Simulation summary

[r2SCAN+rVV10] Rb4HgS3 (Cc): volume = 33.6 Å³/atom
[DFT-r2SCAN] Ca₂GeS₄ (P2₁): volume = 23.1 Å³/atom
[r2SCAN+rVV10] (NO2)ClO4 (C2/c): volume = 12.6 Å³/atom
[DFT-r2SCAN] ordered Sr₀.₂₅Ca₀.₇₅Ag (P4/mmm): volume = 26.2 Å³/atom
[DFT-r2SCAN] KNaGeF6 (Pnma): volume = 14.3 Å³/atom
[DFT-r2SCAN] Cu₃Al (R3̄m): volume = 12.2 Å³/atom
[DFT-r2SCAN] FeNi₂Pd₉ (P4/mmm): volume = 14.1 Å³/atom
[r2SCAN+rVV10] KNa₂SmI₆ (R3): volume = 40.9 Å³/atom
[DFT-r2SCAN] Ca₂MnIr₃ (R3̄m): volume = 17.8 Å³/atom
[DFT-r2SCAN] Rb5TcO4F2 (Amm2): volume = 22.3 Å³/atom
[DFT-r2SCAN] Pd₆Ge₂As (P6̄2m): volume = 15.2 Å³/atom
[DFT-r2SCAN] Hf₂Zr₃Rh₃ (Immm): volume = 18.6 Å³/atom
[DFT-r2SCAN] Ta₄Ir₅Zn (P4/mmm): volume = 15.4 Å³/atom
[r2SCAN+U] SnW₃(PO₄)₆ (P1): volume = 13.9 Å³/atom
[DFT-r2SCAN] Sr₂AgAu₃In₄ (P4̄m2): volume = 25.0 Å³/atom
[DFT-r2SCAN] AgRhSnS₃ (Cmcm): volume = 20.9 Å³/atom
[DFT-r2SCAN] Bi₂Mo₃O₁₂ (C2/c): volume = 14.4 Å³/atom; vs measured: Bi2Mo3O12 (P21/c): volume = 13.99 Å³/atom (diffraction)
[DFT-r2SCAN] ZnAuO₂ (R3̄m): volume = 12.1 Å³/atom
[DFT-r2SCAN] Ag₂Zn₇Ga₂ (C2/m): volume = 15.9 Å³/atom
[DFT-r2SCAN] HfZr₂B₆ (P6/mmm): volume = 10.2 Å³/atom
[r2SCAN+rVV10] C₁₄H₃₂Cl₈Fe₂N₄O₆ (P1̄): volume = 10.2 Å³/atom
[r2SCAN+rVV10] K₄TlBr₅ (Immm): volume = 35.2 Å³/atom
[r2SCAN+rVV10] ordered NbTe₀.₅Se₁.₅ (P3m1): volume = 23.6 Å³/atom
[DFT-r2SCAN] La₂Rh₄Ga₃Sn (P4̄m2): volume = 19.6 Å³/atom